Simulation summary

According to r2SCAN+U, ZnMnO(AsO4) (Pnma) has a shear modulus G of 28.6 GPa, a tensile modulus of 75.2 GPa, a Poisson's coefficient ν of 0.32, a crystallographic density Dx of 4.50 g cm⁻³, an inverse volume compressibility of 60.1 GPa and a universal elastic anisotropy index of 2.3.
According to r2SCAN, CaPtInSn (Cmc21) has a shear modulus G of 39.4 GPa, a tensile modulus of 101 GPa, a Poisson's coefficient ν of 0.28, a crystallographic density Dx of 8.60 g cm⁻³, an inverse volume compressibility of 75.3 GPa and a universal elastic anisotropy index of 0.79.
At the r2SCAN level, intermetallic BaCaAu4 (P6/mmm) shows a shear modulus G of 18.0 GPa, a tensile modulus of 49.3 GPa, a Poisson's coefficient ν of 0.37, a crystallographic density Dx of 10.5 g cm⁻³, an inverse volume compressibility of 56.1 GPa and a universal elastic anisotropy index of 0.80.
At the r2SCAN+U level, MgMnTi2O6 (magnesium manganese titanium oxide) (R3) shows a shear modulus G of 82.8 GPa, a tensile modulus of 215 GPa, a Poisson's coefficient ν of 0.30, a crystallographic density Dx of 4.26 g cm⁻³, an inverse volume compressibility of 174 GPa and a universal elastic anisotropy index of 0.34.
According to r2SCAN, intermetallic BaSrAgAu (Amm2) has a shear modulus G of 14.3 GPa, a tensile modulus of 37.3 GPa, a Poisson's coefficient ν of 0.30, a crystallographic density Dx of 6.72 g cm⁻³, an inverse volume compressibility of 31.5 GPa and a universal elastic anisotropy index of 0.19.
At the r2SCAN level, intermetallic Ag4Al7 (P1) shows a shear modulus G of 31.8 GPa, a tensile modulus of 86.0 GPa, a Poisson's coefficient ν of 0.35, a crystallographic density Dx of 5.70 g cm⁻³, an inverse volume compressibility of 97.4 GPa and a universal elastic anisotropy index of 0.87.
At the r2SCAN level, SrNbRuAs2 (strontium niobium ruthenium arsenide) (I-4m2) shows a shear modulus G of 20.0 GPa, a tensile modulus of 55.7 GPa, a Poisson's coefficient ν of 0.39, a crystallographic density Dx of 6.75 g cm⁻³, an inverse volume compressibility of 84.3 GPa and a universal elastic anisotropy index of 1.1.
At the r2SCAN level, YPdF6 (yttrium palladium fluoride) (P-1) shows a shear modulus G of 16.4 GPa, a tensile modulus of 38.4 GPa, a Poisson's coefficient ν of 0.17, a crystallographic density Dx of 4.33 g cm⁻³, an inverse volume compressibility of 14.2 GPa and a universal elastic anisotropy index of 7.0.
At the r2SCAN level, Pd2NbGa (P4/mmm) shows a shear modulus G of 67.3 GPa, a tensile modulus of 180 GPa, a Poisson's coefficient ν of 0.34, a crystallographic density Dx of 10.2 g cm⁻³, an inverse volume compressibility of 189 GPa and a universal elastic anisotropy index of 0.91.
According to r2SCAN, Rb3Ca2H7 (I4/mmm) has a shear modulus G of 15.5 GPa, a tensile modulus of 37.3 GPa, a Poisson's coefficient ν of 0.21, a crystallographic density Dx of 2.37 g cm⁻³, an inverse volume compressibility of 21.1 GPa and a universal elastic anisotropy index of 0.13.
According to r2SCAN, pyrite-type PtAs2 has a shear modulus G of 99.3 GPa, a tensile modulus of 245 GPa, a Poisson's coefficient ν of 0.23, a crystallographic density Dx of 10.6 g cm⁻³, an inverse volume compressibility of 153 GPa and a universal elastic anisotropy index of 0.32. As measured, it has a density of 10.5 g/cm³ (sperrylite) and a bulk modulus of 224 GPa (cubic pyrite, powder, synchrotron X-ray diffraction in diamond anvil cell).
At the r2SCAN level, intermetallic Ba2Sr3Al6 (P-6m2) shows a shear modulus G of 18.6 GPa, a tensile modulus of 47.0 GPa, a Poisson's coefficient ν of 0.27, a crystallographic density Dx of 3.48 g cm⁻³, an inverse volume compressibility of 33.3 GPa and a universal elastic anisotropy index of 0.06.
At the r2SCAN level, intermetallic LaGa2Al3 (C2/m) shows a shear modulus G of 25.3 GPa, a tensile modulus of 68.2 GPa, a Poisson's coefficient ν of 0.35, a crystallographic density Dx of 4.96 g cm⁻³, an inverse volume compressibility of 72.8 GPa and a universal elastic anisotropy index of 4.0.
At the r2SCAN level, Ti5Al2 (C2/m) shows a shear modulus G of 62.7 GPa, a tensile modulus of 158 GPa, a Poisson's coefficient ν of 0.26, a crystallographic density Dx of 4.16 g cm⁻³, an inverse volume compressibility of 111 GPa and a universal elastic anisotropy index of 1.5.
At the r2SCAN level, Sc2Pd2Si3 (scandium palladium silicide) (Cmcm) shows a shear modulus G of 74.1 GPa, a tensile modulus of 189 GPa, a Poisson's coefficient ν of 0.27, a crystallographic density Dx of 5.60 g cm⁻³, an inverse volume compressibility of 137 GPa and a universal elastic anisotropy index of 0.07.
According to r2SCAN, intermetallic BaMg2IrAl (P4/mmm) has a shear modulus G of 32.4 GPa, a tensile modulus of 82.6 GPa, a Poisson's coefficient ν of 0.27, a crystallographic density Dx of 5.33 g cm⁻³, an inverse volume compressibility of 60.1 GPa and a universal elastic anisotropy index of 3.4.
At the r2SCAN+rVV10 level, HfGeS4 (Cmc21) shows a shear modulus G of 23.6 GPa, a tensile modulus of 57.3 GPa, a Poisson's coefficient ν of 0.21, a crystallographic density Dx of 4.86 g cm⁻³, an inverse volume compressibility of 27.8 GPa and a universal elastic anisotropy index of 1.9.
At the r2SCAN+rVV10 level, beta-HfNI shows a shear modulus G of 28.1 GPa, a tensile modulus of 71.9 GPa, a Poisson's coefficient ν of 0.28, a crystallographic density Dx of 8.58 g cm⁻³, an inverse volume compressibility of 42.6 GPa and a universal elastic anisotropy index of 4.8.
At the r2SCAN level, GaAlN2 (gallium aluminum nitride) (Pmc21) shows a shear modulus G of 122 GPa, a tensile modulus of 306 GPa, a Poisson's coefficient ν of 0.25, a crystallographic density Dx of 4.76 g cm⁻³, an inverse volume compressibility of 204 GPa and a universal elastic anisotropy index of 0.09.
At the r2SCAN level, eta-carbide W4Ni2C shows a shear modulus G of 154 GPa, a tensile modulus of 401 GPa, a Poisson's coefficient ν of 0.30, a crystallographic density Dx of 16.2 g cm⁻³, an inverse volume compressibility of 329 GPa and a universal elastic anisotropy index of 0.03.
According to r2SCAN+U, FeRhF6 (iron rhodium fluoride) (R-3) has a shear modulus G of 37.5 GPa, a tensile modulus of 87.3 GPa, a Poisson's coefficient ν of 0.16, a crystallographic density Dx of 4.68 g cm⁻³, an inverse volume compressibility of 39.2 GPa and a universal elastic anisotropy index of 3.3.
At the r2SCAN level, U2RhC2 (I4/mmm) shows a shear modulus G of 55.3 GPa, a tensile modulus of 149 GPa, a Poisson's coefficient ν of 0.35, a crystallographic density Dx of 13.2 g cm⁻³, an inverse volume compressibility of 164 GPa and a universal elastic anisotropy index of 1.5.
At the r2SCAN+rVV10 level, CoVSe2 (cobalt vanadium selenide) (P-4m2) shows a shear modulus G of 21.9 GPa, a tensile modulus of 53.7 GPa, a Poisson's coefficient ν of 0.22, a crystallographic density Dx of 5.47 g cm⁻³, an inverse volume compressibility of 27.5 GPa and a universal elastic anisotropy index of 2.0.
According to r2SCAN, stannite-type Cu2ZnSiS4 has a shear modulus G of 38.5 GPa, a tensile modulus of 101 GPa, a Poisson's coefficient ν of 0.31, a crystallographic density Dx of 4.05 g cm⁻³, an inverse volume compressibility of 88.3 GPa and a universal elastic anisotropy index of 0.73. When Cu2ZnSiS4 (α, orthorhombic) is measured, the density is 3.94 g/cm³ (experimental density).
According to r2SCAN, MgMn2Se4 (magnesium manganese selenide) (Fd-3m) has a shear modulus G of 10.3 GPa, a tensile modulus of 29.2 GPa, a Poisson's coefficient ν of 0.42, a crystallographic density Dx of 4.69 g cm⁻³, an inverse volume compressibility of 61.3 GPa and a universal elastic anisotropy index of 29.
According to r2SCAN, AuGaSn (F-43m) has a shear modulus G of 13.8 GPa, a tensile modulus of 39.2 GPa, a Poisson's coefficient ν of 0.42, a crystallographic density Dx of 9.66 g cm⁻³, an inverse volume compressibility of 79.2 GPa and a universal elastic anisotropy index of 0.03.
According to r2SCAN, Sc6InBi (P4/mmm) has a shear modulus G of 38.2 GPa, a tensile modulus of 95.7 GPa, a Poisson's coefficient ν of 0.25, a crystallographic density Dx of 5.22 g cm⁻³, an inverse volume compressibility of 64.3 GPa and a universal elastic anisotropy index of 0.80.
According to r2SCAN, intermetallic TiFe4Ga3 (Pmmm) has a shear modulus G of 54.3 GPa, a tensile modulus of 143 GPa, a Poisson's coefficient ν of 0.31, a crystallographic density Dx of 7.48 g cm⁻³, an inverse volume compressibility of 128 GPa and a universal elastic anisotropy index of 3.1.
At the r2SCAN level, YTa2N4 (yttrium tantalum nitride) (Cmcm) shows a shear modulus G of 165 GPa, a tensile modulus of 410 GPa, a Poisson's coefficient ν of 0.24, a crystallographic density Dx of 10.3 g cm⁻³, an inverse volume compressibility of 267 GPa and a universal elastic anisotropy index of 0.13.
At the r2SCAN level, intermetallic Y2Mg2Cu (Ibam) shows a shear modulus G of 19.6 GPa, a tensile modulus of 51.8 GPa, a Poisson's coefficient ν of 0.32, a crystallographic density Dx of 3.98 g cm⁻³, an inverse volume compressibility of 46.9 GPa and a universal elastic anisotropy index of 1.1.
At the r2SCAN+rVV10 level, Fr2PbI2Cl2 (I4/mmm) shows a shear modulus G of 6.2 GPa, a tensile modulus of 16.6 GPa, a Poisson's coefficient ν of 0.34, a crystallographic density Dx of 5.28 g cm⁻³, an inverse volume compressibility of 17.0 GPa and a universal elastic anisotropy index of 6.9.
According to r2SCAN, intermetallic Ba3CaAg4 (P4/mmm) has a shear modulus G of 13.0 GPa, a tensile modulus of 33.7 GPa, a Poisson's coefficient ν of 0.30, a crystallographic density Dx of 5.80 g cm⁻³, an inverse volume compressibility of 27.8 GPa and a universal elastic anisotropy index of 0.11.